Simulation summary

| Formula | Symmetry | Case | Theory | Result | measured |
|---|---|---|---|---|---|
| zinc-blende magnesia | - | in the unit cell of ZnO | LDA | bulk modulus 139 GPa | unstrained MgO (periclase, Fm-3m): bulk modulus 163 GPa |
| 1T-SnSSe | - | 1.5 GPa | PBE0@PBE | calculated smallest direct gap 2.533 eV | - |
| tetrataenite (NiFe) | - | -2% (001) biaxial strain | PBEsol | volume 10.6 Å³ per atom | unstrained NiFe (P4/mmm): volume 11.49 Å³/atom (diffraction) |
| trigonal TaWSe2Te2 | P3m1, #156 | -0.75% (0001) biaxial strain | PBEsol | calculated band gap 0.00 eV | - |